First-principles data

Crystal & Symmetry & Case & Theory & E$_{vac}$ − E$_F$ [eV] & experimental value \\
\hline
tetragonal Ti$_4$Co$_4$Ge$_7$ (310) surface & I4/mmm & ISPIN = 1 & DFT (r2SCAN) & 4.42 & - \\
Ti3Ge2 & P4/mbm & (201) surface & DFT (r2SCAN) & 4.38 & - \\
rhombohedral Sc$_2$GeS (10$\bar{1}$4) surface & R$\bar{3}$m & - & r²SCAN+rVV10 & 4.06 & - \\
orthorhombic Cr$_2$Rh$_3$ (100) surface & Cmcm & - & r²SCAN+rVV10 & 4.10 & - \\
orthorhombic BaCoSi$_2$ (001) surface & Pmmn & ISPIN = 1 & DFT (r2SCAN) & 1.53 & - \\
Co3Al3Si4 & Im-3m & (321) surface, no spin & DFT (r2SCAN) & 4.54 & - \\
rhombohedral Zr$_3$NbC$_2$N$_2$ (01$\bar{1}$8) surface & R$\bar{3}$m & - & DFT (r2SCAN) & 2.70 & - \\
cubic Sc$_3$CdN (210) surface & Pm$\bar{3}$m & - & DFT (r2SCAN) & 3.00 & - \\
tetragonal TaRh (101) surface & P4/mmm & - & DFT (r2SCAN) & 4.43 & - \\
hexagonal ZrTi$_2$ (10$\bar{1}$1) surface & P6/mmm & - & DFT (LDA) & 4.17 & - \\
B2 YZn (111) surface & Pm$\bar{3}$m & - & DFT (r2SCAN) & 3.21 & - \\
tetragonal Ga$_2$AsSe (211) surface & P4/mmm & - & DFT (r2SCAN) & 4.87 & - \\
SrPd2Zn3 & P6/mmm & (21-31) surface & DFT (r2SCAN) & 3.52 & - \\
rhombohedral In$_3$Te$_2$ (0001) surface & R$\bar{3}$m & - & RPBE & 3.97 & - \\
perovskite-type ScRh$_3$B (111) surface & - & - & DFT (r2SCAN) & 4.81 & - \\
Ti2WIn & Fm-3m & (210) surface & DFT (r2SCAN) & 3.99 & - \\
monoclinic NbTe$_3$ (201) surface & P2$_1$/m & - & r²SCAN+rVV10 & 4.99 & - \\
D022 VNi$_3$ (110) surface & I4/mmm & ISPIN = 1 & DFT (r2SCAN) & 4.65 & - \\
C40 NbSi2 & P6222 & (10-10) surface & DFT (LDA) & 4.15 & NbSi2 (P6222): work function = 4.34 eV \\
hexagonal Zr$_2$CdN (10$\bar{1}$3) surface & P6$_3$/mmc & - & DFT (r2SCAN) & 3.83 & - \\
MgCu4Sn & F-43m & (110) surface & DFT (r2SCAN) & 4.22 & - \\
tetragonal Ag$_2$CdZn (001) surface & P4/mmm & - & DFT (r2SCAN) & 3.95 & - \\
hexagonal ZrBi (10$\bar{1}$2) surface & P6$_3$/mmc & - & DFT (r2SCAN) & 4.10 & - \\
Pt2CuSn4 & R-3m & (10-14) surface & r²SCAN+rVV10 & 4.48 & - \\
Rh2Ga5 & C2/c & (11-1) surface & DFT (r2SCAN) & 4.19 & - \\
1T-TiTe$_2$ (0001) surface & - & - & r²SCAN+D4 & 4.99 & TiTe2 (1T-CdI2 type, P-3m1): work function = 5.5 eV ((001) face, very-low-energy electron diffraction) \\
C54 TiGe$_2$ (131) surface & - & - & r²SCAN+rVV10 & 4.37 & - \\
Hf3IrN & Cmcm & (011) surface & DFT (r2SCAN) & 3.75 & - \\
tetragonal RhCuBe$_2$ (110) surface & P4/mmm & - & DFT (r2SCAN) & 4.53 & - \\
Mg6Ag3Cd & P21/m & (113) surface & DFT (r2SCAN) & 3.99 & - \\
UCo4B & P6/mmm & (11-22) surface & DFT (r2SCAN) & 4.07 & - \\
orthorhombic Mg$_5$NbRh$_6$ (100) surface & Cmmm & - & DFT (r2SCAN) & 4.25 & - \\